Computed values

Formula, Space group, Case, Functional, Remark, Result, experiment
titanium vanadium silicide (Ti3VSi8), #8, -, r2SCAN, -, formation energy from the elements -0.48 eV atom⁻¹, -
copper manganese oxide (CuMnO2), #2, +2.4% biaxial strain in the (100) plane, vdW-DF-cx, -, volume 11.4 Å3/atom, unstrained CuMnO2 (C2/m): volume = 11.38 Å³/atom (diffraction)
Ag3Cu4Al3, P3m1, +3% biaxial strain in the (0001) plane, PBEsol, doubtful, strain-induced change in total energy 12.58 meV atom⁻¹, -
CuAu-I-type PtMn, -, -0.5% biaxial strain in the (110) plane, optB88-vdW, not the ground state, magnetization M 2.18 μ_B/atom, -
cubic Rb2SiF6, -, "+1% uniaxial strain along [001], other dimensions held", r2SCAN, doubtful, directionally averaged hole effective mass (harmonic mean) 9.158 m0, -
calcium hafnium tungsten sulfide (CaHf2W2S6), #123, -, revPBE, -, DOS near E_F (about ±0.4 eV) 0.308 states/eV per atom, -
Ga2AlAs2Sb, #156, -, PBE, -, frequency of the lowest Γ-point optical mode (negative values denote imaginary frequencies) 43.19 1/cm, -
Rh-Pt-Pd-Au compound RhPt2Pd2Au3, #10, -, PBE, -, minimum first-shell coordination distance d_min of Au 2.808 Å; longest Au–neighbour distance in the first coordination sphere 2.917 Å, -
zincblende SnSb, -, -, SevenNet-0 (machine-learned potential), -, volume 39.1 Å3/atom, SnSb (Fm-3m): volume = 28.79 Å³/atom (diffraction)
hexagonal BN, -, +1% biaxial strain in the (0001) plane, optB88-vdW, -, computed minimum vertical band gap 3.449 eV, "BN (hexagonal (layered), P63/mmc): smallest direct gap = 6.42 eV (film, 300 K, photocurrent excitation spectroscopy)"
niobium tungsten vanadium oxide (Nb2WVO8), #12, -, PET-OMat-S (machine-learned potential), not the ground state; doubtful: it relaxed to a cell whose proportions differ from the given one's by over 8%, volume 12.0 Å3/atom, -
KFe2BiAs, I4mm, "+2.25% biaxial strain in the (100) plane, other dimensions held", r2SCAN, -, DOS near E_F (about ±0.2 eV) 0.555 states/eV per atom; DOS spin polarization near E_F -5.94 %; highest spin moment of any atom 2.325 μ_B, -
niobium manganese cobalt antimonide (Nb2MnCoSb2), #160, -3% uniaxial strain along [11-20], SevenNet-0 (machine-learned potential), -, strain-induced change in total energy 3.707 meV atom⁻¹; stress along the uniaxial loading direction (positive for tension) -2.036 GPa, -
Cr-Fe-Ga compound Cr3Fe3Ga2, #38, on the lattice of Cr3Fe3Sn2, PBEsol, -, DOS near E_F (about ±0.2 eV) 0.833 states/eV per atom; DOS spin polarization near E_F 14.82 %; highest spin moment of any atom 2.176 μ_B, -
LaCuOSe, P4/nmm, "-1.5% biaxial strain in the (110) plane, other dimensions held", PBEsol, -, static relative permittivity 18.9, -
Nb4CN3, #65, -, PBE, -, cell parameter a 6.283 Å; unit-cell parameter b 8.886 Å; unit cell dimension c 3.147 Å; volumetric mass density 8.046 g/cc; mean nearest-neighbor separation 2.191 Å, -
zirconium hafnium oxide (ZrHfO4), #119, on the lattice of ZrTiO4, PBE, -, mean nearest-neighbor separation 2.013 Å; ⟨d⟩ from the Hf site to its 6 NNs 2.035 Å, -
In4Se3S, -, "sheet, +2.4% biaxial strain in its plane", HSE06@PBE, doubtful, E_vac − E_CBM 4.46 eV, -
VNbCP, #187, -, PET-MAD-S 1.6 (machine-learned potential), -, Hill-averaged shear modulus G_H 142.8 GPa; isotropic Young's modulus in the Voigt–Reuss–Hill (VRH) scheme 352.7 GPa; C11 363.9 GPa; C12 138.2 GPa; C13 144.0 GPa; C33 425.2 GPa, -
SnGe2Se3, #12, -, LDA, -, formation energy from the elements -0.26 eV atom⁻¹, -
FeZnAsCl, #8, "+2.4% biaxial strain in the (001) plane, other dimensions held", PBE+D3(BJ), -, mean nearest-neighbor separation 2.405 Å; minimum first-shell coordination distance d_min of Cl 2.462 Å; longest Cl–neighbour distance in the first coordination sphere 2.873 Å, -
manganese cobalt telluride (MnCoTe), #216, -, PBE, -, DOS near E_F (about ±0.2 eV) 0.449 states/eV per atom; ⟨v_F⟩ 4.309 10⁵ m/s; DOS spin polarization near E_F 99.99 %; highest spin moment of any atom 3.425 μ_B, -
NbO2, -, sheet, LDA, -, E_vac − E_F 7.33 eV, -
SnPbSiO6, P2, -, LDA, -, volume 19.1 Å3/atom, -